Calculated properties

Q: What does PBE+D3(BJ) give for ordered W0.5Mo0.5SeTe [P-6m2] (-0.5% isotropic strain within the (0001) plane)?
A: The calculated Eg (direct) is 0.602 eV.

Q: What does r2SCAN0 give for InAlN2 [P-6m2] (on the lattice of ScAlN2)?
A: The calculated Eg (direct) is 3.972 eV.
In experiments on Al0.5In0.5N (alloy, wurtzite, P63mc), the optical gap is 2.56 eV (film, sputtered on sapphire, degenerate n-type 10^20-10^21 cm-3, Burstein-Moss shifted).

Task: estimate the GGA-PBEsol result for FeGa3 [P42/mnm] (+2.4% isotropic strain within the (001) plane).
Answer: calculated Eg (direct) 0.685 eV

Q: What does WC give for CNa4PbTe [R3m]?
A: The calculated Eg (direct) is 0.792 eV.

Task: estimate the GW (G0W0@PBE) result for AlO3Sc [R32].
Answer: calculated Eg (direct) 7.092 eV

Task: estimate the GGA-PBE result for ordered ScGa0.5Al0.5O3 [R3].
Answer: calculated Eg (direct) 4.417 eV

Q: What does GGA-PBE give for AlGa2N3 [P3m1]?
A: The calculated Eg (direct) is 2.141 eV.
In the lab, AlGa2N3 (alloy, P63mc) shows a band gap of 4.09 eV (film, photoluminescence peak).

Q: What does PW91 give for AsBaFZn [P4/nmm]?
A: The calculated Eg (direct) is 0.243 eV.

Q: What does r²SCAN give for ordered Ga0.25Al0.75N [Pm] (+2.25% isotropic strain within the (001) plane)?
A: The calculated Eg (direct) is 3.846 eV.
Experiment gives Ga0.25Al0.75N (alloy, wurtzite, P63mc) a band gap of 5.25 eV (film, 300 K, deep-UV photoluminescence).

Task: estimate the GW (G0W0@PBE) result for Hf3O8Si [Immm].
Answer: calculated Eg (direct) 4.361 eV

Task: estimate the PBE0@PBE result for C4PdPtRb4 [P-3m1] (+3% isotropic strain within the (0001) plane).
Answer: calculated Eg (direct) 2.902 eV

Task: estimate the HSE result for Ba2BiTaO6 [R-3] (-1% biaxial strain in the (0001) plane).
Answer: calculated Eg (direct) 3.713 eV
Experiment gives Ba2BiTaO6 (R-3) a band gap of 3.2 eV (film, 40 nm, optical absorption).

Q: What does B3LYP give for NaLiC2 [Imm2] (+1% biaxial strain in the (010) plane)?
A: The calculated Eg (direct) is 5.331 eV.

Q: What does HSE06@PBE give for AlF4Tl [P4/mmm] (+1.5% [001] uniaxial strain)?
A: The calculated Eg (direct) is 5.465 eV.

Task: estimate the vdW-DF-cx result for InSe [R3m] (P = 1.5 GPa).
Answer: calculated Eg (direct) 0.314 eV
Experiment gives InSe (rhombohedral, R3m) at ambient pressure a smallest direct gap of 1.35 eV.

Q: What does HSE06@PBE give for wurtzite AlSb ((0001) plane strained biaxially by +1%, remaining dimensions unchanged)?
A: The calculated Eg (direct) is 1.365 eV.
Experimentally, unstrained AlSb (zincblende, F-43m) has a smallest direct gap of 2.22 eV (298 K, electroreflectance).

Q: What does HSE06@PBE give for AlBNP [P-6m2]?
A: The calculated Eg (direct) is 0.787 eV.

Task: estimate the AM05 result for rutile GeO2 [P42/mnm].
Answer: calculated Eg (direct) 0.924 eV
Experiment gives it a band gap of 4.68 eV (rutile, 10 K, optical absorption).

Task: estimate the HSE03 result for HfO4Sn [P4/mmm].
Answer: calculated Eg (direct) 2.127 eV

Q: What does GGA-PBE give for HfO6SnSr2 [P4/mmm]?
A: The calculated Eg (direct) is 2.962 eV.

Task: estimate the HSE03 result for ordered SrZr0.5Ti0.5O3 [P4/mmm] (P = 4 GPa).
Answer: calculated Eg (direct) 3.505 eV

Task: estimate the HSE result for rock-salt KBr [Fm-3m].
Answer: calculated Eg (direct) 5.480 eV
When it is measured, the band gap is 7.5 eV.

Q: What does LDA give for SSeSn [P2/m] (+3% [001] uniaxial strain)?
A: The calculated Eg (direct) is 0.663 eV.

Q: What does GW (G0W0@PBE) give for AlBN2 [P3m1]?
A: The calculated Eg (direct) is 6.488 eV.

Task: estimate the HSE result for HfO4Si [P-4m2].
Answer: calculated Eg (direct) 4.119 eV

Q: What does rSCAN give for W3MoS8 [P-6m2]?
A: The calculated Eg (direct) is 1.425 eV.
When Mo0.25W0.75S2 (alloy, P63/mmc) is measured, the optical gap is 1.9 eV (1 layer, reflectance contrast at room temperature).

Q: What does HSE06@PBE give for LaO3Y [P-3m1] (+2.4% isotropic strain within the (0001) plane)?
A: The calculated Eg (direct) is 5.671 eV.

Task: estimate the LDA result for AlGaO3 [R32].
Answer: calculated Eg (direct) 3.895 eV
Experiment gives AlGaO3 (alloy, R-3c) a band gap of 6.45 eV (film, XPS energy-loss onset).

Task: estimate the HSE06@PBE result for Ba2HfZrO6 [P4/mmm].
Answer: calculated Eg (direct) 5.391 eV

Task: estimate the HSE result for ordered Si0.5Ge0.5 [Imm2] (+1.6% [100] uniaxial strain).
Answer: calculated Eg (direct) 0.823 eV

Q: What does HSE03 give for ordered ZrS0.75Se1.25 [P3m1]?
A: The calculated Eg (direct) is 1.466 eV.

Task: estimate the HSE result for a nanosheet of ordered PbS0.5Se0.5.
Answer: calculated Eg (direct) 1.814 eV